Compound & Space group & Case & Method & Atomic volume [Å³/atom] & measured \\
\hline
MgSiCo2 & Fm-3m & - & PET-OMat-S (machine-learned potential) & 11.6 & - \\
IrRu7 & Fm-3m & - & PBEsol & 13.4 & - \\
Mo3Cr2 & P4/mmm & -1.2% uniaxial deformation along [001] & r2SCAN & 13.9 & - \\
Y4P3Bi & Pm-3m & at 1 gigapascals & SOGGA & 23.6 & - \\
Heusler MnPd2Sb & Fm-3m & - & PBEsol & 16.1 & volume = 16.57 Å³/atom (diffraction) \\
Nb2Sn3Ge & Fdd2 & - & r2SCAN & 21.4 & - \\
BeAu2F4 & I-42m & - & r2SCAN & 14.4 & - \\
BaPbCoGe2 & I4mm & - & r2SCAN & 22.5 & - \\